When SrTiN2O8 [C2/c] (-1.2% biaxial strain in the (100) plane) is calculated with HSE, the calculated minimum direct band gap is 3.793 eV.
When ordered Ba$_{0.5}$Sr$_{0.5}$CuO$_{4}$ [P1] is calculated with HSE, the calculated minimum direct band gap is 2.255 eV.
We ran AM05 on ScInGaAlAs$_{4}$ [Pm] (at 2 GPa) and found that its calculated minimum direct band gap is 0.814 eV.
When potassium pentaselenide [C2/m] (at 4 GPa) is calculated with WC, the calculated minimum direct band gap is 0.788 eV.
When ordered Hf$_{0.25}$Zr$_{0.25}$Ti$_{0.5}$O$_{2}$ [Cm] (-2.4% biaxial strain in the (001) plane, other dimensions held) is calculated with BLYP, the calculated minimum direct band gap is 3.154 eV.
We ran HSE12s on ordered SnPbSe$_{0.25}$S$_{0.25}$Te$_{1.5}$ [P$\bar{1}$] and found that its calculated minimum direct band gap is 0.485 eV.
When marcasite FeS2 [Pnnm] is calculated with r²SCAN+rVV10, the calculated minimum direct band gap is 1.657 eV.
We ran r²SCAN on α-strontium metasilicate [C2/c] (-1.5% biaxial strain in the (010) plane) and found that its calculated minimum direct band gap is 5.412 eV.
When GeSi$_{5}$ [P$\bar{3}$m1] (-1% uniaxial strain along [0001]) is calculated with GGA-PBEsol, the calculated minimum direct band gap is 0.950 eV.
We ran AM05 on Rb$_{2}$SnBr$_{2}$I$_{2}$ [I4/mmm] and found that its calculated minimum direct band gap is 1.038 eV.
We ran GW (G0W0@PBEsol) on Sr$_{2}$OTe [P4/nmm] (at 8 GPa) and found that its calculated minimum direct band gap is 2.755 eV and its median energy of optical transitions is 7.185 eV.
When ordered RbCuS$_{0.5}$Te$_{0.5}$ [Amm2] is calculated with GGA-PBEsol, the calculated minimum direct band gap is 1.380 eV.
When ordered Hg$_{0.5}$Zn$_{0.5}$S$_{0.75}$Se$_{0.25}$ [R3m] is calculated with r²SCAN, the calculated minimum direct band gap is 0.567 eV.
When La$_{2}$GeCl$_{2}$ [R$\bar{3}$m] (+2.4% biaxial strain in the (0001) plane) is calculated with rev-vdW-DF2, the calculated minimum direct band gap is 0.606 eV.
We ran HSE12 on Pb$_{2}$CdSnTe$_{4}$ [R3m] (-1.5% uniaxial strain along [0001]) and found that its calculated minimum direct band gap is 1.050 eV.
Experimentally, InGaS3 (P61) has a band gap of 2.73 eV (imaging spectroscopic ellipsometry). We ran HSE06+D3 on InGaS$_{3}$ [R3m] and found that its calculated minimum direct band gap is 1.628 eV.
We ran LAK on RaCaScBiO$_{6}$ [F$\bar{4}$3m] and found that its calculated minimum direct band gap is 2.480 eV.
When KFeSe$_{2}$ [C2/c] is calculated with vdW-DF-C09, the calculated minimum direct band gap is 0.525 eV.
Experiment gives unstrained Si (Fd-3m) a smallest direct gap of 3.4 eV (298 K, at Γ). We ran mBJ on hexagonal diamond Si [P63/mmc] (+1.5% shear strain between [0001] and [1-100]) and found that its calculated minimum direct band gap is 1.722 eV.
We ran GW (G0W0@r²SCAN) on Li$_{2}$LaSbTe$_{3}$S [Pm] and found that its calculated minimum direct band gap is 2.040 eV.
We ran DFT-LDA on ZnSnCl$_{6}$ [R$\bar{3}$] and found that its calculated minimum direct band gap is 1.723 eV.
When Hf4ZrTiS2Se10 [P1] is calculated with r²SCAN+D3(BJ), the calculated minimum direct band gap is 0.551 eV.
Experiment gives unstrained ZnO (P63mc) a band gap of 3.2 eV (300 K). When rock-salt ZnO [Fm-3m] (-1.5% uniaxial strain along [111], other dimensions held) is calculated with HSEsol, the calculated minimum direct band gap is 3.917 eV.
We ran HSE06+D3 on InGa7Se5S3 [P3m1] (-1.5% biaxial strain in the (0001) plane) and found that its calculated minimum direct band gap is 2.307 eV, its E$_{strain}$ is 4.782 meV atom⁻¹ and its direction-averaged in-plane stress σ$_{ip}$ (positive for tension) is -1.941 GPa.
When RbHg$_{2}$GaTe$_{4}$ [I222] is calculated with DFT-LDA, the calculated minimum direct band gap is 0.733 eV.
Measurements on unstrained BiOBr (P4/nmm) find a smallest direct gap of 3.0 eV (293 K, optical absorption). We ran evGW0@r²SCAN on tetragonal BiOBr [P4/nmm] (-4.5% biaxial strain in the (001) plane, other dimensions held) and found that its calculated minimum direct band gap is 4.529 eV and its median energy of optical transitions is 7.632 eV.
When HfTi2Fe3Rh3Ga3 [Imm2] is calculated with HSE (remark: doubtful), the calculated minimum direct band gap is 0.865 eV.
When unstrained AgAlSe2 (chalcopyrite, I-42d) is measured, the band gap is 2.55 eV. We ran LMBJ on chalcopyrite AgAlSe2 [I-42d] (-1.6% uniaxial strain along [110]) and found that its calculated minimum direct band gap is 2.357 eV.
We ran LAK on barium aluminum niobate [Fm$\bar{3}$m] (+1% biaxial strain in the (111) plane) and found that its calculated minimum direct band gap is 3.610 eV.
We ran r²SCAN0+SOC on Ge3SnSeTe3 [R3m] and found that its calculated minimum direct band gap is 1.389 eV.
We ran r²SCAN on hexalithium uranate [R$\bar{3}$m] and found that its calculated minimum direct band gap is 2.394 eV.
We ran B1WC on BaSb$_{3}$ [P2$_{1}$/c] (-3.6% biaxial strain in the (001) plane) and found that its calculated minimum direct band gap is 1.197 eV.